Calculated properties

Cs3Nb2Se11 (P21/c); r²SCAN+rVV10; cell volume per atom 32.7 Å3/atom [experiment: volume = 33.03 Å³/atom (296 K, diffraction)]